When anatase TiO₂ with 1 Ti replaced by Sn in a supercell of 8 formula units ((101) film at -2% biaxial strain, space group Cm, the ideal anatase cell's axes) is calculated with r2SCAN+rVV10 (remark: not checked against measurements), the length of lattice vector a is 3.833 Å, the cell length b is 3.716 Å, the lattice parameter c is 9.621 Å, the volume per formula unit is 34.24 Å^3 and the largest deviation of α, β or γ from 90° is 2.4 °.
When wurtzite AlN with Zn on 12.5% of the cation sites and Si on 12.5% of the cation sites (stress-free, one quasi-random Al36Zn6Si6N48 cell) is calculated with GGA-PBEsol (remark: not checked against measurements), the unit-cell dimension a is 3.108 Å and the lattice constant c is 5.004 Å.
When Pb-substituted polar orthorhombic Hf₀.₅Zr₀.₅O₂ with Pb on 3.12% of cation sites and 1.56% of the O sites vacant to compensate it (stress-free, Zr₁₆Hf₁₅PbO₆₃ SQS supercell, one configuration) is calculated with GGA-PBEsol (remark: not checked against measurements), the unit-cell dimension a is 5.258 Å, the b-axis length is 5.032 Å and the lattice constant c is 5.075 Å.
We ran GGA-PBEsol on Mg-substituted polar orthorhombic HfO₂ with Mg on 3.12% of cation sites and 1.56% of the O sites vacant to compensate it ((111) film, equibiaxial strain +2%, one SQS realization, cell contents Hf₃₁MgO₆₃) (remark: not checked against measurements) and found that its unit-cell dimension a is 5.271 Å, its b-axis length is 5.060 Å and its lattice constant c is 5.081 Å.
We ran r²SCAN on rock salt AlN with Zn on 25% of the cation sites and Ta on 12.5% of the cation sites (stress-free, one quasi-random Al30Zn12Ta6N48 cell) (remark: not checked against measurements) and found that its unit-cell dimension a is 4.183 Å.
When La,Ge-codoped polar orthorhombic (Pca2_1) ZrO₂ with La on 12.5% and Ge on 6.25% of the cation sites and compensating vacancies on 3.12% of the O sites (stress-free, Zr₂₆La₄Ge₂O₆₂ SQS supercell, one configuration) is calculated with r2SCAN+rVV10 (remark: not checked against measurements; the polar phase is strongly distorted; a more distorted form of the stress-free polar phase is lower), the unit-cell dimension a is 5.322 Å, the b-axis length is 5.144 Å and the lattice constant c is 5.160 Å.
We ran r2SCAN+rVV10 on La,Al-codoped polar orthorhombic (Pca2_1) HfO₂ with La on 6.25% and Al on 6.25% of the cation sites and compensating vacancies on 3.12% of the O sites (stress-free, Hf₂₈La₂Al₂O₆₂ SQS supercell, one configuration) (remark: not checked against measurements; the polar phase is strongly distorted) and found that its unit-cell dimension a is 5.247 Å, its b-axis length is 5.039 Å and its lattice constant c is 5.084 Å.
We ran r²SCAN on polar orthorhombic (Pca21) ZrO2 with Ba on 6.25% of the cation sites and compensating vacancies on 3.12% of the O sites ((001) film at -2% biaxial strain, one quasi-random Zr30Ba2O62 cell) (remark: not checked against measurements) and found that its unit-cell dimension a is 5.224 Å, its b-axis length is 4.971 Å and its lattice constant c is 5.226 Å.
We ran r²SCAN on Er-substituted GaN in the zinc blende structure, with an Er cation site fraction of 50% (stress-free, Ga₂₄Er₂₄N₄₈ SQS supercell, one configuration) (remark: not checked against measurements) and found that its unit-cell dimension a is 4.851 Å.
When Al- and Ta-codoped o-Hf₀.₅Zr₀.₅O₂ (Pca2₁), Al at 6.25% and Ta at 6.25% of the cation sublattice (stress-free, Hf₁₄Zr₁₄Al₂Ta₂O₆₄ SQS supercell, one configuration) is calculated with r²SCAN (remark: not checked against measurements), the unit-cell dimension a is 5.274 Å, the b-axis length is 5.010 Å and the lattice constant c is 5.052 Å.
When anatase TiO2 with 1 Hf for Ti in 8 formula units ((001) film at +2% biaxial strain, space group P2, the ideal anatase cell's axes a ≤ b) is calculated with r2SCAN+rVV10 (remark: not checked against measurements), the length of lattice vector a is 3.876 Å, the cell length b is 3.876 Å, the lattice parameter c is 9.421 Å, the volume per formula unit is 35.38 Å^3 and the largest deviation of α, β or γ from 90° is 0.2 °.
We ran GGA-PBEsol on wurtzite GaN with La on 16.7% of the cation sites ((0001) film at +1% biaxial strain, one quasi-random Ga40La8N48 cell) (remark: not checked against measurements) and found that its unit-cell dimension a is 3.349 Å and its lattice constant c is 5.289 Å.
When Os3Sn7 (Im-3m) is calculated with r²SCAN, the length of lattice vector a is 9.429 Å.
We ran GGA-PBEsol on Sb-substituted polar orthorhombic HfO₂ with Sb on 18.8% of cation sites and 4.69% of the O sites vacant to compensate it (stress-free, Hf₂₆Sb₆O₆₁ SQS supercell, one configuration) (remark: not checked against measurements) and found that its unit-cell dimension a is 5.308 Å, its b-axis length is 5.065 Å and its lattice constant c is 5.104 Å.
When perovskite SrTiO3 ((110) film clamped to the lattice of SrVO3, space group Imma, pseudocubic axes a ≤ b) is calculated with LDA (remark: not checked against measurements), the length of lattice vector a is 3.846 Å, the cell length b is 3.847 Å, the lattice parameter c is 3.776 Å, the volume per formula unit is 55.83 Å^3, the mean angle subtended at a shared anion by adjacent octahedral cations is 168.0 ° and the largest deviation of α, β or γ from 90° is 2.1 °.
We ran RPBE on ZrBe2 (P6/mmm) (remark: the lattice has imaginary phonons at 295 K in one or more functionals) and found that its length of lattice vector a is 3.8376 Å and its lattice parameter c is 3.2674 Å. In experiments on it, a = 3.83, c = 3.25 Å (C32).
We ran GGA-PBEsol on layered hexagonal phase of Al₀.₆₇Sc₀.₃₃N with an yttrium cation fraction of 16.7%, constrained to stay flat (stress-free, Al₂₄Sc₁₆Y₈N₄₈ SQS supercell, one configuration) (remark: not checked against measurements) and found that its unit-cell dimension a is 3.539 Å and its lattice constant c is 4.457 Å.
When Mg-substituted polar orthorhombic HfO₂ with Mg on 3.12% of cation sites and 1.56% of the O sites vacant to compensate it (stress-free, Hf₃₁MgO₆₃ SQS supercell, one configuration) is calculated with r2SCAN+rVV10 (remark: not checked against measurements), the unit-cell dimension a is 5.223 Å, the b-axis length is 5.015 Å and the lattice constant c is 5.055 Å.
We ran r2SCAN+rVV10 on rocksalt-structured AlN with substitutional Sc at a cation fraction of 20.8% (stress-free, Al₃₈Sc₁₀N₄₈ SQS supercell, one configuration) and found that its unit-cell dimension a is 4.148 Å.
We ran HSE on wurtzite AlN doped with 8.33% Lu on the cation sites (stress-free, Al₄₄Lu₄N₄₈ SQS supercell, one configuration) (remark: not checked against measurements) and found that its unit-cell dimension a is 3.160 Å and its lattice constant c is 5.006 Å.
When layered hexagonal phase of Al₀.₈₃Sc₀.₁₇N with a lanthanum cation fraction of 12.5%, constrained to stay flat (stress-free, Al₃₄Sc₈La₆N₄₈ SQS supercell, one configuration) is calculated with r2SCAN+rVV10 (remark: not checked against measurements), the unit-cell dimension a is 3.511 Å and the lattice constant c is 4.360 Å.
We ran r²SCAN on In-substituted GaN in the zinc blende structure, with an In cation site fraction of 8.33% (stress-free, Ga₄₄In₄N₄₈ SQS supercell, one configuration) (remark: not checked against measurements) and found that its unit-cell dimension a is 4.540 Å.
When polar orthorhombic (Pca21) HfO2 with Y on 6.25% of the cation sites and compensating vacancies on 1.56% of the O sites ((001) film at 0% biaxial strain, one quasi-random Hf30Y2O63 cell) is calculated with r2SCAN+rVV10 (remark: not checked against measurements), the unit-cell dimension a is 5.245 Å, the b-axis length is 5.034 Å and the lattice constant c is 5.073 Å.
We ran GGA-PBEsol on layered hexagonal (held flat) Ga0.75Sc0.25N with compensating vacancies on 4.17% of the cation sites and compensating vacancies on 4.17% of the N sites (stress-free, Ga₃₄Sc₁₂N₄₆ SQS supercell, one configuration) and found that its unit-cell dimension a is 3.409 Å and its lattice constant c is 4.545 Å.
When anatase TiO₂:Sc,Sb (1 Sc and 1 Sb at Ti sites, 8-formula-unit cell) (most stable configuration found, fully relaxed cell, Cm symmetry, parent anatase axes a ≤ b) is calculated with LDA (remark: not checked against measurements), the length of lattice vector a is 3.780 Å, the cell length b is 3.784 Å, the lattice parameter c is 9.669 Å, the volume per formula unit is 34.57 Å^3 and the largest deviation of α, β or γ from 90° is 0.1 °.
We ran LDA on tantalum- and nitrogen-doped TiO₂ anatase (1 Ta in place of titanium and 1 N in place of oxygen in 16 formula units) (lowest-energy configuration found, zero stress, space group Pm, axes of the ideal anatase cell with a ≤ b) (remark: not checked against measurements) and found that its length of lattice vector a is 3.744 Å, its cell length b is 3.765 Å, its lattice parameter c is 9.502 Å and its volume per formula unit is 33.48 Å^3.
We ran r²SCAN on hexagonal Ga₂Y (P6/mmm) (remark: the lattice has imaginary phonons at 295 K in one or more functionals) and found that its length of lattice vector a is 4.176 Å and its lattice parameter c is 4.136 Å. Experiment gives Ga2Y (P6/mmm) a = 4.197, c = 4.094 Å (polycrystal, powder X-ray diffraction).
When rock-salt AlN co-doped with 16.7 at.% Be and 16.7 at.% Hf (cation basis) (stress-free, Al₃₂Be₈Hf₈N₄₈ SQS supercell, one configuration) is calculated with LDA (remark: not checked against measurements), the unit-cell dimension a is 4.113 Å.
We ran HSE on La,Ce-codoped polar orthorhombic (Pca2_1) Hf₀.₅Zr₀.₅O₂ with La on 12.5% and Ce on 6.25% of the cation sites and compensating vacancies on 3.12% of the O sites (stress-free, Hf₁₃Zr₁₃La₄Ce₂O₆₂ SQS supercell, one configuration) (remark: not checked against measurements; the polar phase is strongly distorted) and found that its unit-cell dimension a is 5.286 Å, its b-axis length is 5.171 Å and its lattice constant c is 5.176 Å.
When rocksalt-structured AlN with substitutional Sc at a cation fraction of 33.3% (stress-free, Al₃₂Sc₁₆N₄₈ SQS supercell, one configuration) is calculated with r²SCAN, the unit-cell dimension a is 4.218 Å.
When zinc- and silicon-codoped wurtzite GaN, with 16.7% and 16.7% of cation sites occupied, respectively ((0001) film, equibiaxial strain +2%, one SQS realization, cell contents Ga₃₂Zn₈Si₈N₄₈) is calculated with r2SCAN+rVV10 (remark: not checked against measurements), the unit-cell dimension a is 3.211 Å and the lattice constant c is 5.075 Å.
We ran GGA-PBEsol on rocksalt-structured Al₀.₈₃Sc₀.₁₇N with substitutional Ga at a cation fraction of 50% (stress-free, Ga₂₄Al₁₆Sc₈N₄₈ SQS supercell, one configuration) and found that its unit-cell dimension a is 4.216 Å.